{"formula": "monoclinic Ta5TiC5Si", "sg": "No. 8", "case": "neutral native carbon interstitial, 36-atom cell, from the pure elements", "xc": "PET-MAD-S 1.6 (machine-learned potential)", "formation enthalpy [eV]": 1.36}
{"formula": "Pd9Cu2Bi", "sg": "P4/mmm", "case": "neutral Pd vacancy (site 2 of 4), 24-atom cell, from the pure elements", "xc": "DFT-HSE06", "remark": "doubtful: it includes the strain energy of another functional's geometry", "formation enthalpy [eV]": 1.13}
{"formula": "tetragonal Pt12AuSb3", "sg": "No. 123", "case": "neutral platinum vacancy defect (site 1 of 5), 32-atom cell, from the pure elements", "xc": "PET-OMAD-S (machine-learned potential)", "formation enthalpy [eV]": 1.16}
{"formula": "tetragonal Ru2RhAl3", "sg": "No. 123", "case": "neutral ruthenium vacancy defect, 24-atom cell", "xc": "DFT-r2SCAN", "DOS within ~0.4 eV of EF [states/eV per atom]": 0.472}
{"formula": "Pt7Au2", "sg": "P-31m", "case": "(0001) surface, 13.7 Å film", "xc": "DFT-PBEsol", "E_surf [J m⁻²]": 1.75}
{"formula": "tetragonal Fe2B", "sg": "No. 140", "case": "lead at the iron position, 1 in 16", "xc": "DFT (LDA)", "DOS within ~0.4 eV of EF [states/eV per atom]": 0.965, "spin polarization near the Fermi level [%]": -17.14, "net magnetic moment of the simulation cell (spin only) [Bohr magnetons]": 24.19, "maximum atom-resolved spin moment [Bohr magnetons]": 1.962}
{"formula": "CaPtPdGa5", "sg": "Imm2", "xc": "SevenNet-l3i5 (machine-learned potential)", "wavenumber of the lowest-lying optical phonon at the Brillouin zone centre (negative if imaginary) [1/cm]": 12.93}
{"formula": "orthorhombic Rb2CuTaSe4", "sg": "No. 70", "xc": "DFT-HSE06", "V/N [A^3/atom]": 32.4, "expt.": "volume 31.01 Å³/atom (diffraction)"}
{"formula": "orthorhombic ordered In0.4Al0.6P0.6As0.4", "sg": "No. 44", "xc": "MACE-MPA-0 (machine-learned potential)", "ΘD (elastic) [K]": 344.5}
{"formula": "MgNi2P2", "sg": "I4/mmm", "case": "(100) surface, 7.6 Å film", "xc": "DFT (LDA)", "DOS within ~0.2 eV of EF [states/eV per atom]": 0.467}
{"formula": "tetragonal Ta2NbVO10", "sg": "No. 115", "xc": "RS-DDH", "calculated bandgap [eV]": 3.76}
{"formula": "rhombohedral ordered In0.5Al0.5As0.5Sb0.5 (11-20)", "sg": "No. 160", "case": "10.8 Å film", "xc": "r²SCAN+SOC", "remark": "doubtful: it includes the strain energy of another functional's geometry", "E_surf [J m⁻²]": 0.51}
{"formula": "Co2N", "case": "(100)-cut slab, about 8 Å thick, with Cu for the outermost Co", "xc": "DFT-PBEsol", "work function [eV]": 4.09}
{"formula": "hexagonal Sc3Ir2In3 (10-10)", "sg": "No. 189", "case": "6.4 Å film", "xc": "DFT-HSE06", "work function [eV]": 3.70}
{"formula": "1T-ZrTe2", "sg": "No. 164", "case": "sodium at the zirconium position, 1 in 9", "xc": "DFT-r2SCAN", "remark": "doubtful: it includes the strain energy of another functional's geometry", "substitutional energy [eV]": 3.00}
{"formula": "MnNi2Zn", "sg": "Fm-3m", "xc": "DFT-r2SCAN", "total magnetic moment per atom [μ_B/atom]": 1.25}
{"formula": "monoclinic ordered Cs0.5Rb0.5TlI2", "sg": "No. 10", "case": "neutral thallium vacancy defect (site 2 of 2), 32-atom cell, from the pure elements", "xc": "MACE-MPA-0 (machine-learned potential)", "formation enthalpy [eV]": 1.11}
{"formula": "Ti6CoNi5", "sg": "C2/m", "xc": "vdW-DF2", "remark": "doubtful: it includes the strain energy of another functional's geometry", "formation energy from the elements [eV per atom]": -0.35}
{"formula": "monoclinic RhTaO4", "sg": "No. 13", "xc": "PBEsol+DMFT", "calculated bandgap [eV]": 1.55}
{"formula": "tetragonal CeIrGe3 (100)", "sg": "No. 107", "case": "4.4 Å film", "xc": "DFT-PBEsol", "⟨dNN⟩ [Å]": 2.580, "distance between the top and bottom atomic planes of the slab [Å]": 3.089, "shortest interatomic contact [Å]": 2.460}
{"formula": "tetragonal WRu2Ni", "sg": "No. 123", "case": "neutral antisite nickel on the tungsten sublattice, 32-atom cell", "xc": "DFT-HSE06", "DOS within ~0.4 eV of EF [states/eV per atom]": 0.478}
{"formula": "triclinic SnGe2Si4", "sg": "No. 1", "case": "thallium at the tin position (next to 1 Ge, 1 Si and 2 Sn), 1 in 4", "xc": "DFT-r2SCAN", "cell length a [Å]": 3.912, "cell length b [Å]": 6.947, "unit cell dimension c [Å]": 12.19, "average nearest-neighbor distance at the 4-coordinate dopant site [Å]": 2.694, "volume change per atom [%]": -0.083}
{"formula": "In8Ga4Sb5P7", "sg": "C2", "xc": "PET-OMAD-S (machine-learned potential)", "bulk elastic modulus [GPa]": 56}
{"formula": "hexagonal SnGe5", "sg": "No. 186", "case": "neutral germanium vacancy defect (site 4 of 5), 48-atom cell", "xc": "DFT-PBEsol", "remark": "doubtful", "net magnetic moment of the simulation cell (spin only) [Bohr magnetons]": 0.382, "maximum atom-resolved spin moment [Bohr magnetons]": 0.025}
{"formula": "CaZn2Al2", "sg": "I4/mmm", "case": "neutral Ca-on-Al antisite, 25-atom cell, from the pure elements", "xc": "vdW-DF2", "remark": "doubtful: it includes the strain energy of another functional's geometry", "formation enthalpy [eV]": 1.63}
{"formula": "tetragonal ordered Hf0.8Ti0.2N (100)", "sg": "No. 87", "case": "14.1 Å film", "xc": "MS1", "DOS within ~0.2 eV of EF [states/eV per atom]": 0.376}
{"formula": "CuGeO3", "case": "chromium at the copper position in a sheet, 1 in 6", "xc": "DFT-HSE06", "remark": "doubtful", "EA [eV]": 4.93}
{"formula": "Ru6CoAg", "sg": "P4/mmm", "case": "Au substituting for Ag, 1 in 4", "xc": "r²SCAN+SOC", "substitutional energy [eV]": -0.88}
{"formula": "CaPdGe", "sg": "P21/c", "xc": "DFT-r2SCAN", "V/N [A^3/atom]": 20.6}
{"formula": "tetragonal YMnNiGe2", "sg": "No. 119", "xc": "DFT-r2SCAN", "formation energy from the elements [eV per atom]": -0.66}
{"formula": "rhombohedral ordered Cd0.5Hg0.5S0.25Se0.75", "sg": "No. 160", "case": "neutral selenium vacancy defect (next to 1 Cd and 3 Hg), 32-atom cell", "xc": "PBE0", "calculated largest eigenvalue gap in the neighborhood of the Fermi level [eV]": 1.465, "calculated energy gap between occupied and unoccupied states [eV]": 1.465}
{"formula": "monoclinic Hf6N5 (110)", "sg": "No. 12", "case": "9.1 Å film", "xc": "DFT-HSE06", "work function [eV]": 3.50}